DFT results

formula, symmetry, system, method, remark, result, experiment
Cu6SeS5, Cm, -, rSCAN, doubtful: it includes the strain energy of another functional's geometry, ΔHf -0.3 eV per atom, -
CuGaS2, No. 123, -, PET-OMat-S (machine-learned potential), -, bulk modulus B 86 GPa, "CuGaS2 (chalcopyrite, I-42d): bulk modulus = 94 GPa"
W3MoSe4Te4, P3m1, -, rev-vdW-DF2, -, lattice parameter a 3.419 Å; c-axis length 27.30 Å; density ρ 8.857 g/cm^3; mean nearest-neighbour distance 2.625 Å; shortest Se–neighbor distance in the first coordination shell 2.550 Å; distance from Se to its farthest first-shell neighbor 2.564 Å, -
SrLa2HfO6, No. 14, shear strain of +2.4% between the [001] and [010] directions, DFT-LDA, -, energy difference ΔE with respect to the unstrained lattice 1.736 meV atom⁻¹; tangential stress 1.587 GPa, -
MnZnOS, No. 156, -, LDA+U, -, maximum local spin moment 4.525 μ_B, -
YSc2InN4, No. 119, -, DFT (PBE), -, hole effective mass (harmonic mean over directions) 0.409 mₑ, -
LaNbS4, I-4m2, -, DFT (PBEsol), -, ΔHf -1.2 eV per atom, -
HgCaOSe, No. 156, -, DFT (PBEsol), -, ΔHf -1.4 eV per atom, -
sinoite (Si2N2O), -, ε_biax = -2% in the (001) plane, DFT-LDA, -, lattice parameter a 8.687 Å; b 5.375 Å; c-axis length 4.851 Å; density ρ 2.938 g/cm^3; mean nearest-neighbour distance 1.652 Å; shortest N–neighbor distance in the first coordination shell 1.710 Å, "Si2N2O (Cmc21): a = 8.843, b = 5.473, c = 4.835 Å (diffraction, on the paper's own axes); unstrained Si2N2O (Cmc21): density = 2.8 g/cm³ (theoretical (fully dense) density)"
InGa3Al2N6, No. 146, "(0001) plane strained biaxially by +3%, remaining dimensions unchanged", DFT (PBEsol), -, hole effective mass (harmonic mean over directions) 0.453 mₑ; energy difference ΔE with respect to the unstrained lattice 27.31 meV atom⁻¹; average in-plane stress (tensile positive) 11.90 GPa, -
WSSe, -, "sheet, +1.6% in-plane biaxial strain", DFT (PBEsol), -, computed bandgap 1.6 eV, -
IrSi, No. 216, P = 12 GPa, RPBE, -, "near-Fermi-level density of states (DOS, window half-width ≈ 0.2 eV) 0.357 states/eV per atom; Fermi velocity averaged over the Fermi surface 8.711 10⁵ m/s", -
rutile GeO2, -, [100] axis strained uniaxially by +0.8%, HSE06@PBE, -, computed lowest direct band-gap energy E_dir 2.942 eV, "unstrained GeO2 (rutile, P42/mnm): band gap = 4.68 eV"
Ta2WCo9, No. 160, -, r2SCAN+rVV10, -, average volume per atom 11 Å³/atom, -
In3GaO6, No. 146, ε_biax = +2% in the (0001) plane, DFT (PBE), -, average in-plane stress (tensile positive) 6.152 GPa, -
Nb2GeO6, No. 164, -, DFT (PBEsol), without LO-TO splitting, highest Γ-point phonon frequency 716 cm^-1, -